Simulation summary

Calculations on cubic barium uranium magnesium sulfide Ba2UMgS6 in Fm-3m with GGA-PBEsol yield a ΔE_f of -1.7 eV/atom.

Calculations on orthorhombic Pt-Ga-Pb compound Pt10GaPb in Pmmm with r2SCAN+rVV10 yield a volume per atom of 16 Å^3/atom.

With vdW-DF2, we obtain for Li2TeS4 in I-42m a CBM effective mass of 1.35 m_e.

With LDA, we obtain for Cu2InAlSe4 in Ama2 a calculated electronic band gap of 0.0 eV.

With vdW-DF2, we obtain for HgIn4As4Se in R3m (+1.5% shear strain between [0001] and [1-100]) a strain energy of 0.345 meV per atom and a shear stress component of 0.226 GPa.

Calculations on chalcopyrite copper aluminum ditelluride with GGA-PBEsol yield a volume per atom of 27 Å^3/atom.

Calculations on Sr2OsBiO6 in R-3 with HSE yield a calculated electronic band gap of 1.8 eV.

With rSCAN, we obtain for Rb2MgMnF6 in P4/mmm (remark: not the ground state) a magnetic moment per atom of 0.5 μB/atom.

Calculations on monoclinic Co-Cu-Al compound Co3CuAl4 in P2/m (uniaxially strained by +2.4% along [001]) with LDA yield a near-Fermi-level density of states (DOS, window half-width ≈ 0.2 eV) of 0.532 states/eV per atom.

With GFN1-xTB (tight binding), we obtain for tetragonal CSi7 in P-4m2 (uniaxially strained by +3% along [110]) a near-Fermi-level density of states (DOS, window half-width ≈ 0.2 eV) of 0.031 states/eV per atom, a strain energy of 5.520 meV per atom and a σ (uniaxial, tension positive) of 3.231 GPa.

Calculations on NbAg2 in Immm with HSE yield a near-Fermi-level density of states (DOS, window half-width ≈ 0.2 eV) of 0.263 states/eV per atom and an average v_F of 7.820 10⁵ m/s.

Calculations on trigonal Cd2Mg6S5Te3 in P3m1 (under biaxial strain of -1% in the (0001) plane) with HSE yield a lattice parameter a of 4.195 Å, a lattice constant c of 28.04 Å, a calculated density of 3.550 g cm⁻³, an average nearest-neighbor distance of 2.542 Å, a shortest Mg–neighbor distance in the first coordination shell of 2.437 Å and a distance from magnesium to the furthest atom in its first coordination sphere of 2.792 Å.

Calculations on rhombohedral Hg2Zn3Se4Te in R3m (pressurized to 6 GPa) with r²SCAN yield a volume per atom of 24 Å^3/atom.

With HSE, we obtain for orthorhombic Cr2OTeCl2 in Pmmn (pressurized to 1 GPa) a max. atomic spin moment m_s of 3.553 μ_B.

With HSEsol, we obtain for rhombohedral palladium selenide Pd3Se2 in R32 a stiffness matrix element C33 of 171.8 GPa, a stiffness matrix element C44 of 43.24 GPa, a Poisson's ratio (Voigt–Reuss–Hill average) of 0.345, a longitudinal wave velocity of the polycrystalline aggregate of 4.268 km/s, a transverse acoustic velocity v_T in polycrystalline form of 2.076 km/s and a θ_D^el of 264.3 K.

With GGA-PBEsol, we obtain for cubic potassium vanadium bromide KVBr6 in F-43m a volume per atom of 32 Å^3/atom.

With AM05, we obtain for D022 NbPd3 a near-Fermi-level density of states (DOS, window half-width ≈ 0.2 eV) of 0.463 states/eV per atom and an average v_F of 4.598 10⁵ m/s.

Calculations on monoclinic Ti-Ni-Al compound TiNiAl6 in C2/m (ordering with C2/m symmetry, 83% of pairs unlike) with BLYP yield a near-Fermi-level density of states (DOS, window half-width ≈ 0.4 eV) of 0.440 states/eV per atom.

Calculations on tetragonal rubidium lithium mercury selenide RbLiHgSe2 in I-4m2 with LDA yield a CBM effective mass of 0.11 m_e.

Calculations on Ta3Mn2Ag in P4/mmm with PET-OMat-S (machine-learned potential) yield a modulus of rigidity (Hill average) of 68.46 GPa, a Hill-averaged Young's modulus of 182.7 GPa, a stiffness matrix element C11 of 333.0 GPa, a stiffness matrix element C12 of 112.6 GPa, a stiffness matrix element C13 of 140.6 GPa and a stiffness matrix element C33 of 220.2 GPa.

With GGA-PBEsol, we obtain for orthorhombic MnB4 (manganese tetraboride) in Immm (magnetic configuration: parallel) a volume per atom of 7 Å^3/atom. When MnB4 (C2/m) is measured, the volume is 7.33 Å³/atom (diffraction).

With MS2, we obtain for CrCo2Ge in Fm-3m (-1.5% biaxial strain in the (110) plane) a magnetic moment per atom of 1.0 μB/atom.

Calculations on SiClF3 in Cmc21 (at 3 GPa) with r2SCAN+D3(BJ) (remark: doubtful) yield a lattice parameter a of 6.732 Å.

Calculations on tetragonal Ba2TiO3F2 in P4/nmm with SevenNet-l3i5 (machine-learned potential) yield a volume per atom of 16 Å^3/atom.

Calculations on hexagonal Tl4SiC4 in P63mc with SevenNet-l3i5 (machine-learned potential) yield a ΔE_f of 1.4 eV/atom.

With LDA, we obtain for In4SiS3 in P2/c (remark: doubtful: it includes the strain energy of another functional's geometry) a total-energy difference E − E(ordered I4/mmm) of 12.46 meV per atom.

Calculations on tetragonal gold zinc germanide Au5Zn4Ge in P4/mmm (pressurized to 4 GPa) with GGA-PBEsol yield a lattice parameter a of 3.119 Å, a lattice constant c of 15.80 Å, a calculated density of 14.25 g cm⁻³, an average nearest-neighbor distance of 2.698 Å, a shortest Au–neighbor distance in the first coordination shell of 2.677 Å and a distance from gold to the furthest atom in its first coordination sphere of 3.119 Å.

With r²SCAN, we obtain for Ga3As2Sb in P-3m1 (on the lattice of In3As2Sb) a near-Fermi-level density of states (DOS, window half-width ≈ 0.2 eV) of 0.494 states/eV per atom.

With rVV10, we obtain for triclinic C8H6N2O2Se4 in P-1 a minimum optical phonon frequency ω_min at the Γ point (imaginary modes negative) of 31.81 cm-1.

Calculations on rhombohedral MnBO3 in R-3c with HSEsol yield a max. atomic spin moment m_s of 3.986 μ_B.

Calculations on hexagonal cesium sodium palladium silicide CsNaPdSi2 in P-6m2 with LDA yield a calculated electronic band gap of 0.3 eV.

With r²SCAN, we obtain for monoclinic Ag-Sn compound Ag4Sn in C2/m (under biaxial strain of +3.6% in the (100) plane) a volume per atom of 19 Å^3/atom.